Simulation summary

crystal & space group & system & observed & theory & remark & volume per atom [Å³/atom] \\
\hline
intermetallic Fe₂Pd₂Ni₅ & #12 & under biaxial strain of -1.5% in the (010) plane & - & PBEsol & - & 12 \\
intermetallic CaIrPb₂ & #63 & under biaxial strain of -2% in the (001) plane & - & PBEsol & - & 23 \\
USbBi & #129 & - & - & r2SCAN & - & 30 \\
intermetallic IrCu₂Al₄ & #65 & pressurized to 4.5 GPa & - & r2SCAN & - & 14 \\
Zr₅Se₈Te₂ & #156 & - & - & r²SCAN+rVV10 & - & 27 \\
KBiZr2O6 & R3 & - & - & PBEsol & - & 14 \\
ZrFeBC & #129 & - & - & MACE-MPA-0 (machine-learned potential) & not the ground state & 11 \\
C₁₆H₂₈CuN₂O₂ & #15 & under biaxial strain of -1.5% in the (100) plane & unstrained C16H28CuN2O2 (C2/c): volume 9.14 Å³/atom (173 K, diffraction) & r²SCAN+D3(BJ) & - & 8 \\
zirconium tantalum silicide Zr₃Ta₃Si₄ & #38 & - & - & MS1 & - & 17 \\
C₁₄H₆Mn₂O₆ & #2 & - & volume 12.14 Å³/atom (150 K, diffraction) & rVV10 & - & 12 \\
Li3WO3H3 & R3 & - & - & MACE-MPA-0 (machine-learned potential) & - & 11 \\
BaLuP2O8 & P-3m1 & at 8 GPa & - & HSE12s+SOC & - & 14 \\